First-principles data

[r2SCAN] antiperovskite Sc3InN (space group Pm-3m): average volume per atom = 17.7 Å^3/atom [experiment: volume 17.60 Å³/atom (diffraction)]
[r2SCAN] Zr3SnN (space group Pm-3m): average volume per atom = 18.4 Å^3/atom
[r2SCAN] TbMgAg (space group P-62m): average volume per atom = 23.4 Å^3/atom
[r2SCAN+rVV10] Pd2Cu5 (space group C2/c): average volume per atom = 12.4 Å^3/atom
[r2SCAN] LiAgTiF6 (space group P321): average volume per atom = 13.1 Å^3/atom
[HSE06] TiVO3 (space group R3c): average volume per atom = 10.3 Å^3/atom
[r2SCAN] Ta16CdC8As7 (space group P-6m2): average volume per atom = 14.3 Å^3/atom
[r2SCAN] elemental antimony (Sb) (space group Fm-3m), NM calculation: average volume per atom = 27.2 Å^3/atom [experiment: Sb (Fm-3m): volume 24.49 Å³/atom (diffraction)]